DFT results

CrO12W3 (Pmmm, no. 47) by DFT (PBEsol) → calculated band gap 0.00 eV
S2Ti (P-3m1, no. 164) by PBE+D3(BJ) → volume 17.9 Å³/atom [expt.: volume 18.96 Å³/atom (diffraction)]
Cu3In2O6Sc (C2/m, no. 12), -1.5% uniaxial strain along [100] by DFT (PBE) → volume 13.9 Å³/atom
Cu4OS (P-43m, no. 215), -1% uniaxial strain along [111] by DFT (PBE) (remark: doubtful) → uniaxial stress, positive in tension 0.056 GPa
HfPtS4 (P2/m), -1% biaxial strain in the (100) plane by PET-OMAD-S+D3(BJ) (machine-learned potential) → volume 18.2 Å³/atom
SiGe2N4 (P21/m), at 8 GPa by WC → calculated smallest direct gap 3.337 eV
MnNbO4 (Cmmm, no. 65) by DFT (PBEsol) (remark: not the ground state) → volume 11.1 Å³/atom
B4La2Pt3Ru3 (P6/mmm, no. 191) by DFT (PBEsol) → lattice constant a 5.693 Å, lattice constant c 5.880 Å, density 12.17 g/cm³, mean distance to the nearest neighbour 2.298 Å, shortest distance from La to its first shell of neighbours 2.839 Å, longest distance from La to its first shell of neighbours 3.287 Å